DFT results

Within r²SCAN+rVV10, Nb2MoC2Cl2 (space group R-3m) is found to have a formation enthalpy of -0.74 eV per atom.

orthorhombic W6O15N (space group Pmma) was studied in r2SCAN meta-GGA, where its formation enthalpy equals -2.13 eV per atom.

Sm7Mo7O30 (space group P-1) was studied in r²SCAN+U, where its formation enthalpy equals -2.76 eV per atom.

Within r²SCAN+U, monoclinic FePt2SbO8 (space group P2) is found to have a formation enthalpy of -1.18 eV per atom.

CaHgSi (space group F-43m) was studied in r²SCAN+rVV10, where its formation enthalpy equals -0.33 eV per atom.

cubic NaMg4Ag3Sb4 (space group P-43m) was studied in r²SCAN+rVV10, where its formation enthalpy equals -0.30 eV per atom.

Within r2SCAN meta-GGA, orthorhombic TaNiB (space group Pnma) is found to have a formation enthalpy of -0.67 eV per atom.

Within r2SCAN meta-GGA, monoclinic LaAuO2 (space group P2/c) is found to have a formation enthalpy of -2.33 eV per atom.

rhombohedral HgTaS2 (space group R-3m) was studied in r²SCAN+rVV10, where its formation enthalpy equals -0.87 eV per atom.

trigonal Ba2Nb3O9 (space group P-3m1) was studied in r2SCAN meta-GGA, where its formation enthalpy equals -3.10 eV per atom.

BaLaMgTaO6 (space group C2/m) was studied in r2SCAN meta-GGA, where its formation enthalpy equals -3.39 eV per atom.

Within r²SCAN+rVV10, rhombohedral CaGa2As2 (space group R-3m) is found to have a formation enthalpy of -0.77 eV per atom.

Experimentally, NaOCN (R3m) has a formation enthalpy of -405 kJ/mol, or -1.05 eV/atom (298.15 K, critically evaluated thermochemical data). rhombohedral NaOCN (space group R3m) was studied in rev-vdW-DF2, where its formation enthalpy equals -1.01 eV per atom.

tetragonal YSbSe (space group P4/nmm) was studied in r2SCAN meta-GGA, where its formation enthalpy equals -1.52 eV per atom.

Within r²SCAN+U, tetragonal BaPrCuFeO5 (space group P4mm) is found to have a formation enthalpy of -2.42 eV per atom.

Within r²SCAN+rVV10, RhAsSe (space group P213) is found to have a formation enthalpy of -0.68 eV per atom.

cubic Li3La3Te2O12 (space group Ia-3d) was studied in HSE06 hybrid DFT, where its formation enthalpy equals -2.39 eV per atom.

Within r2SCAN meta-GGA, orthorhombic ScGe (space group Pnma) is found to have a formation enthalpy of -0.88 eV per atom.

monoclinic Mg12HfV4O18 (space group P2/m) was studied in r²SCAN+U, where its formation enthalpy equals -2.88 eV per atom.

Within r2SCAN meta-GGA, orthorhombic HgAl2Sb2Te (space group Imm2) is found to have a formation enthalpy of -0.26 eV per atom.

orthorhombic KCuO2 (space group Cmcm) was studied in r²SCAN+U, where its formation enthalpy equals -1.06 eV per atom.

Within optB86b-vdW, rhombohedral Pt3TiO8 (space group R-3m) is found to have a formation enthalpy of -1.14 eV per atom.

Within r²SCAN+rVV10, PbSe2 (space group I4/mcm) is found to have a formation enthalpy of -0.42 eV per atom.

Within vdW-DF3-opt2, LiBeN (space group R3m) is found to have a formation enthalpy of -0.99 eV per atom.

Within r2SCAN meta-GGA, hexagonal Ca7Pb6La2Ge6Si3O34 (space group P-6) is found to have a formation enthalpy of -2.51 eV per atom.

tetragonal MoGa5 (space group I4/mcm) was studied in r2SCAN meta-GGA, where its formation enthalpy equals 0.05 eV per atom.

Within r2SCAN meta-GGA, Zn13Sb10 (space group C2) is found to have a formation enthalpy of -0.04 eV per atom.

trigonal In2AlP3 (space group P3m1) was studied in r²SCANh, where its formation enthalpy equals -0.50 eV per atom.

L12 TiIr3 was studied in r2SCAN meta-GGA, where its formation enthalpy equals -0.79 eV per atom.

Within r²SCAN+rVV10, monoclinic Rb2GeSbOS3I (space group P21) is found to have a formation enthalpy of -1.09 eV per atom.

double perovskite Cs2AgGaBr6 (space group Fm-3m) was studied in r²SCAN+rVV10, where its formation enthalpy equals -1.31 eV per atom.

hexagonal SrMg3Ga2 (space group P6/mmm) was studied in r2SCAN meta-GGA, where its formation enthalpy equals -0.23 eV per atom.